DFT results

r2SCAN run on LiCa₂Ga [Fm3̄m] finished: enthalpy of formation = -0.31 eV per atom
r²SCAN+rVV10 run on La3H7 [P-3m1] finished: largest principal value of the plasma frequency tensor = 3.03 eV, plasma frequency anisotropy (ω_p,max − ω_p,min) = 1.45 eV
r2SCAN run on Sm₄O₄S₃ [Amm2] finished: enthalpy of formation = -3.12 eV per atom
r²SCAN+rVV10 run on MoO2F2 [Cmcm] finished: density ρ = 4.37 g/cm³, decomposition energy ΔE_d (compound minus competing phases) = -30 meV per atom, crystal binding energy relative to isolated atoms = 5.14 eV per atom; vs measured: MoO2F2 (phase not stated): density = 3.5 g/cm³
r2SCAN run on BaMg₂V₂O₈ [I4₁/acd] finished: density ρ = 4.24 g/cm³, decomposition energy ΔE_d (compound minus competing phases) = -22 meV per atom, crystal binding energy relative to isolated atoms = 5.85 eV per atom
r2SCAN run on Y₂Nb₃Ge₄ [P2₁/c] finished: density ρ = 7.31 g/cm³, decomposition energy ΔE_d (compound minus competing phases) = 10 meV per atom, crystal binding energy relative to isolated atoms = 5.59 eV per atom, electronic density of states at the Fermi level N(E_F) = 0.47 per eV per atom
r2SCAN run on MoAlB₄ [P6/mmm] finished: density ρ = 5.36 g/cm³, crystal binding energy relative to isolated atoms = 5.82 eV per atom, electronic density of states at the Fermi level N(E_F) = 0.38 per eV per atom
r²SCAN, from the optical spectrum run on Ti₂Nb₃ [I4/mmm] finished: plasma frequency of the conduction electrons = 5.99 eV
r2SCAN run on CaNi₂Ga₃ [P6/mmm] finished: average volume per atom = 15.8 Å^3/atom
r²SCAN+D4 run on LiTi₂N₃ [P3̄m1] finished: net magnetization = 0.00 μB per atom
Boltzmann equation in PET-MAD, on a structure that the potential relaxed and DFT didn't run on KLaSe₂ [R3̄m], temperature: 300 finished: wave-like tunneling fraction of κ_L at 300 K from the Boltzmann transport equation with a machine learning potential = 2 %, τ_4ph⁻¹/τ_tot⁻¹ for heat-carrying phonons at T = 300 K (machine-learned potential, Boltzmann equation) = 15 %, κ-weighted median phonon MFP (MLIP, BTE, 300 K) = 20.1 nm
PBEsol run on CaNiN [P4/mmm] finished: enthalpy of formation = -0.71 eV per atom
r²SCAN+rVV10 run on 3R-MoS2 [R3m] (remark: without LO-TO splitting) finished: highest Γ-point phonon frequency = 469 cm-1; vs measured: MoS2 (P63/mmc): highest zone-centre phonon = 470 cm⁻¹ (300 K, infrared reflectivity)
HSE06 run on cubic ScN finished: computed band gap = 0.92 eV; vs measured: band gap = 0.9 eV
r²SCAN+rVV10 run on WSb₂O₆ [P2₁/c] finished: lowest zone-center optical phonon frequency = -195 cm-1, wavenumber of the highest vibrational mode at the Brillouin zone center with TO–LO splitting = 969 cm-1
r²SCAN+rVV10 run on Ge(NH2)2 [P21] finished: enthalpy of formation = -0.23 eV per atom
HSE06 run on Tl₃AlF₆ [Fm3̄m] finished: computed band gap = 4.82 eV
r2SCAN run on Hg3WF6 [P-31m] finished: smallest eigenvalue of the plasma frequency tensor = 0.36 eV, solar absorption efficiency of a flat surface = 58 %
Boltzmann equation in PET-MAD (on a structure that the potential relaxed and DFT didn't) run on SrCaGe [Pnma], temperature: 300 finished: κ-weighted median phonon MFP (MLIP, BTE, 300 K) = 20.2 nm
r²SCAN, of the electrons alone, at long wavelengths run on K₂ZnGeS₄ [I4̄] finished: refractive index = 2.078, birefringence = 0.081
r²SCAN+rVV10 run on Sr2Cd2P2Te [R-3m] finished: enthalpy of formation = -1.10 eV per atom
r2SCAN run on Hf₃TaN₅ [Cm] finished: net magnetization = 0.00 μB per atom
G₀W₀@r²SCAN run on Ba₃Pb₅S₈ [R3m], start: r²SCAN finished: smallest direct energy gap from single-shot GW with r²SCAN orbitals and eigenvalues = 2.27 eV, G₀W₀/r²SCAN gap difference E_g(direct) − E_g(fundamental) = 0.00 eV
r2SCAN run on BaSn₅ [P6/mmm] finished: r2SCAN electron-phonon resistivity at 300 K in the lowest-resistivity direction = 40.73 μΩ-cm, ratio of the largest to the smallest principal resistivity calculated with r2SCAN = 3.91, phonon-limited electrical resistivity at 77 K from the Ziman formula = 13.23 μΩ-cm, r2SCAN relative temperature coefficient of the electron-phonon resistivity, d(ln ρ)/dT, at 300 K = 0.34 % per K, Drude momentum relaxation time at T = 300 K calculated with r²SCAN = 2.1 fs, intraband plasma energy at the r2SCAN level = 6.55 eV